r²SCAN predicts that BaSrMn2O6 [P-6m2] (remark: not the ground state) has a net moment of 0.60 μB/atom.
PBE+D3(BJ) gives BiInSe3 [P21/m] a hole mass (harmonic mean over directions) of 0.342 m_e.
rev-vdW-DF2 gives a sheet of Ge2PBr [Pmn21] (1 layer) a mean distance to the nearest neighbour of 2.500 Å, a height between the outermost atoms of 8.613 Å, a lattice constant a of 3.758 Å and a lattice constant b of 4.501 Å.
r²SCAN predicts that a neutral P vacancy (site 3 of 6) in Al5InGa2P6As2 [P1] (32-atom cell, from the pure elements) has a defect formation energy of 4.39 eV.
PBE+D3(BJ) predicts that a two-dimensional crystal of GaTe (gallium(II) telluride) [R3m, #160] (layer number N = 1) has a cleavage energy of 0.32 J/m2.
MACE-MPA-0 (machine-learned potential) predicts that the (11-20) surface of Co2PdNi [R-3m] (3.8 Å film) has a surface energy of 2.06 J/m2.
optB88-vdW gives the corundum-type indium(III) oxide (0001) surface (9.8 Å thin film) a calculated smallest direct gap of 1.314 eV. In the lab, bulk In2O3 (cubic bixbyite, Ia-3) shows a band gap of 2.7 eV (single crystal, photoemission).
GGA-PBEsol predicts that a neutral N vacancy (site 3 of 4) in Ti3Nb2CN4 [Cm] (30-atom cell) has a density of states within about 0.4 eV of the Fermi level of 0.401 states/eV per atom.
GGA-PBE predicts that BaCuP [P6_3/mmc, #194] has a density of states within about 0.2 eV of the Fermi level of 0.189 states/eV per atom.
GGA-PBE gives an indium substitutional on tin (next to 6 Te) in Sn2GeSeTe2 [P3m1, #156] (x_In = 25%) a calculated gap between filled and empty levels of 0.000 eV.
HSE06@PBE gives a slab model of the (110) surface of GaP (gallium(III) phosphide) (roughly 12 angstroms thick) an ionization energy of 5.76 eV.
GGA-PBE predicts that an indium substitutional on zinc in ZnSe (zinc(II) selenide) [I-4m2, #119] (doped with 25% indium and biaxially strained by -1% in the (001) plane) has a lattice constant a of 4.012 Å, a lattice constant c of 6.255 Å, a mean distance from the doped site to its 4 nearest neighbours of 2.750 Å and a change in volume per atom of 7.955 %.
DFT-LDA gives neutral interstitial nickel in Ni (nickel) (27 atoms/cell) a density of states within about 0.4 eV of the Fermi level of 1.524 states/eV per atom, a spin polarisation near the Fermi level of -50.41 % and a largest spin moment on one atom of 0.598 μB.
GGA-PBEsol predicts that Cd6Zn4S6Te3Se [P1] has an energy of formation of -0.56 eV/atom.
PBE+D3(BJ) predicts that a sheet of TiSTe [P3m1] (1 layer) has a cleavage energy of 0.55 J/m2.
GGA-PBEsol predicts that neutral antisite tin on the calcium sublattice in CaSnO3 (calcium tin oxide) [R-3, #148] (30 atoms/cell) has a calculated widest gap near the Fermi level of 1.322 eV and a calculated gap between filled and empty levels of 1.322 eV. In the lab, undoped CaSnO3 (R-3) shows a band gap of 4.4 eV (powder, optical absorption).